ordered Ge0.2Si0.8 [R3m, rhombohedral], -1.5% biaxial strain parallel to (0001)
functional: GGA-PBEsol
a: 3.815 Å
c: 47.71 Å
D_calc: 3.065 g/cm^3
average distance from each atom to its closest neighbor: 2.345 Å
shortest Si–neighbor distance in the first coordination shell: 2.340 Å
largest Si–ligand distance in the first coordination shell: 2.396 Å

siderite (FeCO3) [R-3c]
functional: PET-OMat-S (machine-learned potential)
remark: not the ground state
cell volume per atom: 10.2 Å3/atom
experiment: volume = 9.76 Å³/atom (diffraction)

ScYAl2O6 [P-3m1], -3% biaxial strain in the (0001) plane, other dimensions held
functional: GGA-PBE
direction-averaged hole mass mh (harmonic mean): 1.171 m0
energy difference ΔE with respect to the unstrained lattice: 28.16 meV per atom
mean in-plane stress σ∥ (positive = tensile): -13.90 GPa

ordered W0.5Mo0.5S2, 2D slab, uniaxially strained in-plane by +3%, normal to a shortest lattice vector, remaining dimensions unchanged
functional: LDA
VBM depth below vacuum: 6.04 eV

NaNbSe2 [P63/mmc, hexagonal], +1.2% biaxial strain parallel to (0001)
functional: r²SCAN
conduction-band effective mass: 0.58 m0

Si2GeSn [R3m], +0.8% uniaxial strain along [1-100]
functional: r²SCAN
remark: doubtful: differences from other cells or methods may come from unequal k-meshes, smearings or other settings
softest optical mode frequency at q = 0 (negative if unstable): 65.10 cm^-1

RuCoIrSi6 [Imm2, orthorhombic]
functional: GGA-PBE
cell volume per atom: 14.3 Å3/atom

ordered In0.5Ga0.5Se [P3m1, trigonal]
functional: r2SCAN+rVV10
remark: doubtful: it includes the strain energy of another functional's geometry
E_f: -0.64 eV atom⁻¹

Al4P2AsSb [Pmm2], -1% uniaxial strain along [010]
functional: GGA-PBEsol
energy difference ΔE with respect to the unstrained lattice: 0.799 meV per atom
uniaxial stress (+ tensile, − compressive): -1.082 GPa

NbAlC2 [P4/mmm, tetragonal]
functional: GGA-PBE
calculated band gap: 0.00 eV

Co2Ni2Cu [R3m, rhombohedral]
functional: PET-OMat-S (machine-learned potential)
G_VRH: 83.55 GPa
polycrystalline Young's modulus (Hill): 217.8 GPa
elastic modulus C11: 331.9 GPa
elastic modulus C12: 131.8 GPa
elastic modulus C13: 97.79 GPa
elastic modulus C33: 344.6 GPa

MgZnO2 [R-3m]
functional: GGA-PBE
remark: without LO-TO splitting
ω_max(Γ): 522 cm^-1

SnGeSiCO8 [Imm2]
functional: HSE
calculated Eg^dir: 3.873 eV

Co [Fm-3m, cubic]
functional: rSCAN
density of states within about 0.2 eV of the Fermi energy: 0.688 states/eV per atom
Fermi-surface average of vF: 5.282 10⁵ m/s
spin polarization near EF: -62.60 %
largest atomic spin magnetic moment: 1.962 Bohr magnetons
experiment: Co (cubic close-packed (fcc), nanocrystalline, Fm-3m): ordered moment = 1.8 μB (film, 21.6 nm, for Co, 300 K, SQUID magnetometry)

Cu3VO4 [I-42m, tetragonal]
functional: GGA-PBEsol
cell volume per atom: 11.3 Å3/atom

monoclinic HfO2 [P21/c]
functional: GGA-PBE
remark: doubtful
cell volume per atom: 11.8 Å3/atom
experiment: volume = 11.53 Å³/atom (diffraction)